Within HSEsol, a sheet of Pb4Se3Te is found to have a theoretical energy band gap of 1.5 eV. NbRu$_{2}$CoAl$_{2}$ (Pmma) was studied in r²SCAN, where its theoretical energy band gap equals 0.0 eV. Hf$_{3}$Nb$_{3}$Pt$_{2}$ (Pmm2) (uniaxial [010] strain of -3%) was studied in AM05, where its theoretical energy band gap equals 0.0 eV. Within BEEF-vdW, TiV3Pb2Ge2 (P3m1) (remark: doubtful) is found to have a theoretical energy band gap of 0.0 eV. Within HSE, Ti$_{4}$PtS$_{10}$ (C2/m) (biaxially strained by +3% in the (001) plane) is found to have a theoretical energy band gap of 0.9 eV. Cu2CdGeS2Te2 (Fmm2) (+0.75% uniaxial strain along [001]) was studied in r²SCAN, where its theoretical energy band gap equals 0.2 eV. Within HSE, Ti5MoRh4 (P4/mmm) is found to have a theoretical energy band gap of 0.0 eV. ordered PbMgS$_{0.5}$Se$_{1.5}$ (P4mm) was studied in HSE, where its theoretical energy band gap equals 1.5 eV. Within r²SCAN, ZrIr2Si (Cmcm) (-1.5% biaxial strain in the (010) plane) is found to have a theoretical energy band gap of 0.0 eV. ordered Ba$_{2}$CaSn$_{0.5}$Ge$_{0.5}$Te$_{4}$ (C2/m) was studied in B1WC, where its theoretical energy band gap equals 2.2 eV. Within GW (G0W0@r2SCAN), C$_{38}$H$_{22}$ (P2$_{1}$/c) is found to have a theoretical energy band gap of 2.6 eV. Within HSE06+D3, C4H10F4SiS2 (P21/c) is found to have a theoretical energy band gap of 6.7 eV. As measured, Ca3GeO (Imma) has an optical gap of 0.8 eV (from a Tauc plot for a direct gap, at room temperature, by diffuse reflectance, on a pressed powder). cubic antiperovskite Ca$_{3}$GeO (Pm$\bar{3}$m) (biaxially strained by +2% in the (001) plane) was studied in WC, where its theoretical energy band gap equals 0.0 eV. Experimentally, unstrained Nb3Si (A15, Pm-3n) has a band gap of 0 eV (a metal, no gap). A15 Nb$_{3}$Si (uniaxial [001] strain of +2.4%) was studied in HSE, where its theoretical energy band gap equals 0.0 eV. O1-NiO$_{2}$ (P$\bar{3}$m1) (strained +2.25% in shear between [11$\bar{2}$0] and [1$\bar{1}$00]) was studied in r2SCAN+rVV10, where its theoretical energy band gap equals 1.1 eV. C18H10S2 (P21/c) was studied in DD-PBE0, where its theoretical energy band gap equals 3.8 eV. MnHfF$_{6}$ (Fm$\bar{3}$m) (UUDD spin arrangement) was studied in HSE, where its theoretical energy band gap equals 6.1 eV. In experiments on LaTaN2O (perovskite), the optical gap is 2.0 eV (powder, from absorption onset wavelength, diffuse reflectance). Within DD-RSH-CAM, LaTaN$_{2}$O (Fmmm) is found to have a theoretical energy band gap of 1.5 eV. Within DFT-LDA, Cd$_{5}$HgSTe$_{5}$ (Pmm2) (remark: doubtful: the gap is so narrow that the bands may be crossed or inverted) is found to have a theoretical energy band gap of 0.0 eV. BeCu$_{2}$PbTe$_{4}$ (Fmm2) was studied in GGA-PBEsol, where its theoretical energy band gap equals 0.0 eV. Nb$_{2}$Rh$_{2}$AlSb (I$\bar{4}$2d) was studied in MS0, where its theoretical energy band gap equals 0.3 eV. Measurements on unstrained PdIn (B2, Pm-3m) find a band gap of 0 eV (a metal, no gap). CsCl-type PdIn (biaxially strained by -3% in the (111) plane) was studied in LAK, where its theoretical energy band gap equals 0.0 eV. Within HSE, AuMnO$_{2}$ (R$\bar{3}$m) is found to have a theoretical energy band gap of 0.0 eV. CaAlF5 (Immm) was studied in AM05, where its theoretical energy band gap equals 7.2 eV.